Computed values

UPtSn (P-62m), +1% [1-100] uniaxial strain
functional: HISS
average DOS within approximately ±0.2 eV of the Fermi level: 0.217 states/eV per atom
spin polarization near the Fermi level: 41.05 %
largest atomic spin magnetic moment: 2.715 μB

TaW₄Co₄ (I4/mmm)
functional: DFT-PBEsol
formation energy: 0.14 eV/atom

KCrOsO₆ (P312)
functional: TM
remark: doubtful: it includes the strain energy of another functional's geometry
formation energy: -1.41 eV/atom

IrNi₃SiGe (P-6m2)
functional: RPA@r2SCAN
formation energy: -0.23 eV/atom

Fe₂S₃N (C2/m), C2/m atomic arrangement with 0% mixed pairs
functional: r2SCAN+rVV10
formation energy: -0.23 eV/atom

CoAu₂Ni₂ (I4mm)
functional: EAM (force field)
Hill shear modulus: 36.23 GPa
Hill Young's modulus EH: 100.5 GPa
elastic stiffness c11: 200.9 GPa
elastic stiffness c12: 114.0 GPa
elastic stiffness c13: 141.2 GPa
elastic stiffness c33: 146.8 GPa

Mn₂GeIn (P4/mmm)
functional: DFT (LDA)
remark: without LO-TO splitting
highest-frequency Γ mode without LO–TO splitting: 247 cm⁻¹

Ti₅Ta (P-62m)
functional: DFT (LDA)
remark: doubtful: it includes the strain energy of another functional's geometry
formation energy: 0.09 eV/atom

Au₃In₄ (C2/m)
functional: DFT-PBEsol
mean atomic volume: 22.5 Å3/atom

La₂Y₄Li₅Cu (I4/mmm)
functional: vdW-DF2
average DOS within approximately ±0.4 eV of the Fermi level: 1.215 states/eV per atom

Co₂GaGe (Fm-3m), +0.75% [111] uniaxial strain
functional: DFT-PBEsol
mean atomic volume: 11.7 Å3/atom

L12 ScGa₃
functional: HISS
calculated bandgap: 0.00 eV
experiment: band gap 0 eV (a metal, no gap)

RuNb3C2N2 (P3m1)
functional: r2SCAN+rVV10
average DOS within approximately ±0.2 eV of the Fermi level: 0.422 states/eV per atom

PbAuBiSe₃ (P2₁/m)
functional: DFT-r2SCAN
mean atomic volume: 27.9 Å3/atom

HfCuIn (P-62m)
functional: DFT-HSE06
calculated bandgap: 0.00 eV

ordered Sr₀.₅Ca₀.₅FeO₂ (I4/mmm)
functional: DFT-r2SCAN
average DOS within approximately ±0.2 eV of the Fermi level: 0.291 states/eV per atom
spin polarization near the Fermi level: -67.04 %
largest atomic spin magnetic moment: 3.418 μB

MgCu₂O₃ (Pmmn), +4.5% shear deformation between [100] and [001]
functional: DFT-r2SCAN
average DOS within approximately ±0.4 eV of the Fermi level: 0.350 states/eV per atom
ΔE vs. the undeformed cell: 4.013 meV atom⁻¹
shear stress τ: 2.834 GPa

VTi2Si3C6 (P3m1), +1% uniaxial strain along [11-20]
functional: DFT-HSE06
calculated bandgap: 0.00 eV

PbMgSn₂Se₄ (Cmmm)
functional: DFT-PBEsol
mean atomic volume: 25.4 Å3/atom

AgHg₂ScSe₂S₂ (P1)
functional: DFT-PBEsol
conduction-band effective mass: 0.27 m_0

V₂CrCu (P4/mmm)
functional: PET-OMat-S (machine-learned potential)
bulk modulus B: 191 GPa

AgFe₂SbTe₄ (Aem2), -2.4% biaxial strain parallel to (001)
functional: DFT-r2SCAN
remark: doubtful: it relaxed to a cell whose proportions differ from the given one's by over 8%
largest atomic spin magnetic moment: 3.269 μB
ΔE vs. the undeformed cell: 3.280 meV atom⁻¹
mean biaxial stress (tension positive): -0.775 GPa

LiLuF4 (I41/a), started as C2/c
functional: HSE06@PBE
calculated bandgap: 10.29 eV
experiment: band gap 11.0 eV (scheelite)

Cs2UO2Cl4 (C2/m), +2.25% biaxial strain in the (001) plane, other dimensions held
functional: r2SCAN+D4
ΔE vs. the undeformed cell: 3.132 meV atom⁻¹
mean biaxial stress (tension positive): 0.715 GPa